Calculated properties

(11-20)-oriented Nb2Ta2C3 surface (space group R3m, no. 160), 7.8-Å-thick slab by PBE → computed band gap 0.00 eV
(11-20)-oriented KCsBr2 surface (space group R-3m, no. 166), 9.9-Å-thick slab by HSE06 → computed band gap 4.81 eV
(001)-oriented GeSi3 surface (space group P2/m, no. 10), 13.5 Å thick hydrogen-passivated film by HSE06@PBE → computed band gap 1.33 eV
PtSn2S2Se4 (space group Cm, no. 8), sheet, 2-layer-thick film by PBE0@PBE → computed band gap 2.02 eV
cadmium dichloride (CdCl2) (space group R-3m, no. 166), sheet, 2-layer-thick film by HSE06@PBE → computed band gap 5.02 eV; vs experimental value: bulk CdCl2 (R-3m): band gap 6.4 eV (single crystal, near-normal-incidence reflectance)
aluminium arsenide (AlAs), (110) face, 14.1-Å-thick slab by PBE+D3 → computed band gap 0.81 eV; vs experimental value: bulk AlAs (F-43m): band gap 2.16 eV (298 K)
MoSi2C3 (space group Imm2), (010) surface, 4.8 Å film by LDA → computed band gap 0.00 eV
(010)-oriented Pt2Nb surface (space group Immm, no. 71), 7.9-Å-thick slab by PBE → computed band gap 0.00 eV
(110)-oriented thortveitite-type indium digermanate surface (space group C2/m, no. 12), 10.6-Å-thick slab by optB88-vdW → computed band gap 1.45 eV; vs experimental value: bulk In2Ge2O7 (C2/m): band gap 4.43 eV
ZnMgSi2P4 (space group P2_1, no. 4) by HSE06 → computed band gap 2.25 eV
InGaS2 (space group R3m), sheet, 1 layer by PBE+D3 → computed band gap 2.00 eV
TiNiSi2 (space group Pmn21), (100) surface, 7.6 Å film by RPBE → computed band gap 0.00 eV
lithium hydride (LiH) (space group Fm-3m, no. 225), (001) face, 4.0-Å-thick slab by revPBE → computed band gap 2.42 eV
(0001)-oriented quartz-type germanium(IV) oxide surface, 5.8-Å-thick slab by PBE → computed band gap 1.88 eV; vs experimental value: bulk GeO2 (hexagonal, quartz type, P3121): band gap 6.6 eV
(11-20)-oriented GaBP2 surface (space group P3m1, no. 156), 7.1-Å-thick slab by WC → computed band gap 0.95 eV
CuAu-I GaAlAs2 by HSE06 → computed band gap 1.71 eV